Computed values

Formula; Space group; Case; Method; Remark; Result; experiment
LiPt7; Fm-3m, #225; -; GGA-PBEsol; -; density of states within about 0.2 eV of the Fermi energy 1.061 states/eV per atom; -
3R-CaSi2; R-3m; -1.2% uniaxial strain along [11-20]; PET-OMat-S (machine-learned potential); -; volume 22 Å³/atom; unstrained CaSi2 (P-3m1): volume = 22.25 Å³/atom (diffraction)
SrGe4; I4/mmm, #139; -; MACE-MPA-0 (machine-learned potential); -; E_f -0.2 eV/atom; -
zinc-blende ZnSe; F-43m; -1% uniaxial strain along [111]; PBEsol on HSE06 bands+SOC; -; "electron mobility averaged over all directions at room temperature 807.7 cm² V⁻¹ s⁻¹; μn (∥ stress, 300 K) 795.0 cm² V⁻¹ s⁻¹; average electron mobility perpendicular to the stress at room temperature 814.1 cm² V⁻¹ s⁻¹; directionally averaged hole mobility at room temperature 90.02 cm² V⁻¹ s⁻¹; hole mobility along the stress direction at room temperature 144.9 cm² V⁻¹ s⁻¹; average hole mobility perpendicular to the stress at room temperature 62.59 cm² V⁻¹ s⁻¹"; "ZnSe (F-43m): hole mobility = 28 cm²/(V s) (300 K, undoped); unstrained ZnSe (F-43m): electron mobility = 540 cm²/(V s) (300 K, drift mobility, purest material)"
Al; Fm-3m, #225; at 15 GPa; DFT-LDA; -; "density of states within about 0.2 eV of the Fermi energy 0.351 states/eV per atom; average Fermi velocity 14.68 10⁵ m/s; direction-averaged ωp 12.46 eV; direction-averaged ρλ 5.075 10⁻¹⁶ Ω m²"; Al (Fm-3m) at ambient pressure: plasma energy = 14.8 eV, product of resistivity and mean free path = 7.6 10⁻¹⁶ Ω m² (single crystal, by Fuchs' model, residual resistivity against thickness)
InGaN2; P-4m2; +1.2% uniaxial strain along [001]; GGA-PBEsol; -; Debye temperature from elastic wave velocities 466.6 K; -
Cu; Fm-3m, #225; -; GGA-PBEsol; -; "lattice parameter along the a axis 3.567 angstrom; calculated density 9.298 g/cc; average nearest-neighbour interatomic distance 2.522 angstrom; mean interatomic distance between copper and its 12 nearest neighbouring atoms 2.522 angstrom"; a = 3.614 Å, density = 8.93 g/cm³ (cubic, 298 K)
C; Fd-3m; -2% biaxial strain in the (001) plane; PET-MAD-S 1.6 (machine-learned potential); -; "elastic strain energy 16.29 meV per atom; mean in-plane stress σ∥ (positive = tensile) -23.94 GPa"; -
In4P3As; R3m; -; GGA-PBEsol; without LO-TO splitting; ω_max(Γ) 324 1/cm; -
NaNCO; R3m, #160; biaxial ε∥ = +2%, (0001) plane; r²SCAN; -; electron effective mass m* 0.64 mₑ; -
NbWMo2; Fm-3m; -; r²SCAN; -; B0 262 GPa; -
WSiC2; P3m1, #156; -; GGA-PBE; -; density of states within about 0.2 eV of the Fermi energy 0.350 states/eV per atom; -